Computed values

[PBE] příbramite (CuSbSe2), (010) surface, d_slab = 8.1 Å: mean distance to the nearest neighbour = 2.437 Å, distance between the film's outermost nuclei = 6.800 Å, shortest distance between two atoms = 2.373 Å
[r2SCAN] (100)-oriented TiNbO4 surface (Cmmm), d_slab = 13.2 Å: work function = 4.72 eV
[PBEsol] CoNiSi4 (P4/mmm), neutral Co vacancy defect (Vac_Co), 24 atoms/cell: mean outward shift of the defect site's first shell of neighbours = -0.019 Å, largest shift of a host atom = 0.220 Å
[r2SCAN] Sc2TaNbRu4Si4 (Pm): mean distance from Ta to its 16 nearest neighbours = 3.014 Å, mean distance from Nb to its 16 nearest neighbours = 3.020 Å
[PBEsol] In2GaN3 (P3m1), Ga-site Sn (Sn_Ga) (site 1 of 2), 1-in-6 replacement: substitution energy = 1.15 eV
[PET-OMat-S (machine-learned potential)] Fe3CoNi2 (Pmmm): shear modulus (Hill average) = 62.76 GPa, Young's modulus (Hill average) = 166.2 GPa
[PBEsol] (001)-oriented Fe2As surface (P4/nmm), d_slab = 11.5 Å: surface energy = 1.06 J/m²
[PBE] AuInSn (I4mm), (110) surface, 7.0 Å film: density of states within about 0.2 eV of the Fermi level = 0.440 states/eV per atom
[GFN1-xTB (tight binding)] hexagonal diamond Si (P6_3/mmc), neutral monovacancy (Vac_Si), 36-atom host supercell, chemical potentials taken from the elemental phases: formation energy = 2.65 eV [observed: Si (Fd-3m): vacancy formation energy = 3.6 eV (error 0.5 eV)]
[HSE06@PBE] (0001)-oriented hexagonal Na3Sb surface (P6_3/mmc), d_slab = 9.5 Å: computed band gap = 1.13 eV [observed: Na3Sb (hexagonal, Na3As type, P63/mmc): band gap = 1.1 eV (n-type)]
[PBEsol] MnAlGe, thin (001)-oriented layer, ca. 12 Å thick, outermost aluminum exchanged for magnesium: work function = 3.68 eV
[PBEsol] Ti6GaAl5 (C2/m), (001) surface, 5.9 Å film: density of states within about 0.2 eV of the Fermi level = 1.260 states/eV per atom
[PBEsol] (100)-oriented LaCuOTe surface (P4/nmm), d_slab = 4.1 Å: electron affinity = 2.79 eV
[HSE06] BiSbTe3, sheet: ionization potential = 5.55 eV
[PBEsol] (10-10)-oriented Pb2SSe surface (R-3m), d_slab = 3.7 Å: mean distance to the nearest neighbour = 2.695 Å, distance between the film's outermost nuclei = 3.472 Å, shortest distance between two atoms = 2.539 Å
[LDA] CuO (P42/mmc), N substituting for O, 12.5% N: density of states within about 0.4 eV of the Fermi level = 0.504 states/eV per atom
[PBE] (010)-oriented Ta5WC6 surface (Cmmm), d_slab = 6.7 Å: work function = 3.52 eV
[PBE] (11-20)-oriented SnSi2Ge3 surface (P3m1), H-terminated 4.1 Å slab: electron affinity = 3.10 eV
[vdW-DF-cx] vacancy-ordered double perovskite Cs2SnI6, neutral Sn vacancy defect (Vac_Sn), 36 atoms/cell: net spin moment of the cell = 3.992 μB, largest spin moment on one atom = 0.553 μB
[PBE+D3(BJ)] MoReS4 (C2/m), ultrathin sheet, layer count 2: mean distance to the nearest neighbour = 2.388 Å, height between the outermost atoms = 9.315 Å, mean spacing of the layers = 6.029 Å
[HSE06] In2Ga2PAs3 (R3m), As-site Ge (Ge_As) (next to 1 Ga and 3 In), dopant: Ge, 8.33%: computed widest gap near the Fermi level = 0.259 eV, computed gap between filled and empty levels = 0.000 eV
[PBE] Mg3ZnSi4N8 (P1): hole mass (harmonic mean over directions) = 1.222 m_e, energy of mixing from MgSiN2 and ZnSiN2 in the Pna21 structure = -1.808 meV/atom
[HSE06] GeSb2Te4 (R3m), ultrathin sheet, 1-layer: computed band gap = 0.67 eV
[PBEsol] ScInGa2O6 (R3), neutral O interstitial, 40-atom cell, from the pure elements: formation energy = 1.85 eV
[PBE] (11-20)-oriented NaCuCl2 surface (P3m1), d_slab = 6.1 Å: ionization potential = 4.82 eV
[PBE] (100)-oriented InGaN2 surface (Pmn2_1), d_slab = 10.2 Å: computed smallest direct gap = 0.774 eV [observed: In0.5Ga0.5N (alloy, wurtzite, P63mc): band gap = 1.75 eV (film, 295 K, optical absorption)]
[LDA] LaTe3 (Cmcm): volume = 31.2 Å³ per atom
[LDA] HfGa2-type TiAl2: volume = 15.1 Å³ per atom [observed: TiAl2 (Cmmm): volume = 16.09 Å³/atom (diffraction)]
[PBEsol] Mg3Zn2O5 (R-3m), Zn-site Al (Al_Zn), 1-in-14 replacement: lattice constant a = 3.000 Å, lattice constant c = 36.69 Å, mean distance from the doped site to its 6 nearest neighbours = 1.967 Å, change in volume per atom = 0.421 %
[LDA] GeBi2Te4 (R3m), ultrathin sheet, 1-layer (remark: doubtful): ionization potential = 4.88 eV
[WC] Si2GeN4 (P21/m): computed widest gap near the Fermi level = 3.643 eV, computed gap between filled and empty levels = 3.643 eV
[LDA] (11-20)-oriented Si2CGe surface (P3m1), d_slab = 7.1 Å: computed smallest direct gap = 0.353 eV